DFT results

Experimentally, Ba2MgB2O6 (R-3m) has a volume of 12.38 Å³/atom (diffraction).
Q: What does DFT (PBEsol) give for Ba2MgB2O6 (R-3m)?
A: The atomic volume is 12.2 Å³ per atom.